Simulation summary

crystal & symmetry & case & theory & remark & result & experimental value \\
\hline
CuRbGeF6 & #149 & - & PBE0 & - & V/N 17.4 Å³/atom & - \\
Ni2WSi3 & #26 & -0.75% biaxial strain in the (100) plane & optB88-vdW & - & density of states N(E) averaged over approximately E_F ± 0.4 eV 0.244 states/eV per atom & - \\
2H-WSe2 & - & - & PBEsol & - & harmonic mean of the directional hole effective masses 0.887 mₑ & WSe2 (2H (Bernal-stacked) bilayer, P63/mmc): hole mass 0.38 m_e (few layers, 2 layers, scanning SET compressibility) \\
W8Ta2Hf & #12 & - & PBEsol & without LO-TO splitting & ω_max(Γ) 213 1/cm & - \\
VB4 & #71 & - & HSE06 & - & density of states N(E) averaged over approximately E_F ± 0.2 eV 0.249 states/eV per atom; polycrystalline shear modulus in the Voigt-Reuss-Hill approximation 256.4 GPa; E_VRH 587.0 GPa; VRH Poisson's ratio 0.145; v_L (polycrystal) 12.33 km s⁻¹; polycrystalline shear wave velocity 7.949 km s⁻¹ & - \\
RhScLiSb & #216 & - & r2SCAN & - & compression modulus 117 GPa & - \\
InAlGa4N6 & #146 & - & HSE06 & - & calculated band gap 2.98 eV & - \\
SnHfSi4CGe5 & #146 & - & PBEsol & - & density of states N(E) averaged over approximately E_F ± 0.4 eV 0.450 states/eV per atom & - \\
Pt4Co5 & #139 & - & MS-B86bl & - & density of states N(E) averaged over approximately E_F ± 0.2 eV 0.821 states/eV per atom; spin polarization near the Fermi level -62.01 %; largest local spin magnetic moment μ_spin 2.074 Bohr magnetons & - \\
BiSnAg & #129 & - & PBEsol & - & calculated band gap 0.00 eV & - \\
HgPb5Se6 & #12 & -0.75% biaxial strain in the (001) plane & HSE06 & - & calculated smallest valence-to-conduction band gap at the same k-point 1.217 eV; elastic strain energy 0.713 meV per atom; mean biaxial stress (tension positive) -0.516 GPa & - \\
ordered Ba0.25Sr0.75S & #123 & - & r2SCAN & - & θ_D from the mean sound velocity 312.1 K & - \\
inverse perovskite InSc3N & - & at 1.5 GPa & LDA & - & calculated band gap 0.00 eV & - \\
Sn3Pd2 & #164 & - & r2SCAN & - & enthalpy of formation -0.27 eV per atom & - \\
CoCuP2O7 & #5 & at 16 GPa & r2SCAN & - & calculated band gap 0.00 eV & - \\
YCaNa3Te4 & #215 & - & PET-OMat-S (machine-learned potential) & - & enthalpy of formation -1.03 eV per atom & - \\
KZrCl3 & P63/mmc & - & PBEsol & doubtful & density of states N(E) averaged over approximately E_F ± 0.2 eV 0.419 states/eV per atom & - \\
NiNa2CuO4 & P2/m & - & PET-OMat-S (machine-learned potential) & without LO-TO splitting & ω_max(Γ) 472 1/cm & - \\
NbCu3Se3Te & #160 & - & TASK & - & strong-absorption edge at α = 10 × 10⁴ cm⁻¹ 2.344 eV; reflectance R at λ = 589 nm 28.89 %; n at 589 nm 3.324; extinction coefficient at 589 nm 0.034; n at 193 nm 1.932; extinction coefficient at 193 nm 1.454 & - \\
Sc2GaSb & Cmcm & - & PBEsol & - & θ_D from the mean sound velocity 322.4 K & - \\
Na2CuSbS4 & I-42m & - & PBEsol & - & average electron effective mass 0.21 mₑ & - \\
ordered Hg0.75Zn0.25Se & #38 & +0.5% biaxial strain in the (100) plane & SOGGA & - & V/N 27.0 Å³/atom & - \\
Sn6Au3Pd & #156 & -2.4% biaxial strain in the (0001) plane & r2SCAN & - & V/N 23.2 Å³/atom & - \\
FeNaRb2Br6 & #71 & spins up-up-down & B3LYP & - & largest local spin magnetic moment μ_spin 3.933 Bohr magnetons; energy referenced to the calculation started from parallel spins -9.672 meV per Fe atom & - \\
Y2AsP & P4/mmm & - & r2SCAN & - & enthalpy of formation -1.86 eV per atom & - \\
W2NbS8 & #164 & - & PBEsol+DMFT & - & largest persistent d-electron local moment in the paramagnet 0.352 Bohr magnetons; max. d-shell μ_inst 1.711 Bohr magnetons; quasiparticle mass renormalisation 1.165 & - \\
C3H5N3O8 & #36 & at 2 GPa & HISS & doubtful & harmonic mean of the directional hole effective masses 3.857 mₑ & - \\
Fe2Te3 & #148 & - & PBEsol & - & total magnetic moment per atom 0.43 μ_B/atom & - \\
ordered Mg0.5Cd0.5Cl & #12 & - & PET-OMat-S (machine-learned potential) & doubtful: it includes the strain energy of another functional's geometry & enthalpy of formation -1.40 eV per atom & - \\
Ag4RuSc5 & #123 & - & SCAN & - & density of states N(E) averaged over approximately E_F ± 0.2 eV 0.659 states/eV per atom & - \\
Au4W & #139 & - & SevenNet-l3i5 (machine-learned potential) & doubtful: it relaxed to a cell whose proportions differ from the given one's by over 8%; without LO-TO splitting & ω_max(Γ) 133 1/cm & - \\
C14H24Ge2 & #12 & - & PET-MAD-S 1.6+D3(BJ) (machine-learned potential) & - & V/N 9.8 Å³/atom & - \\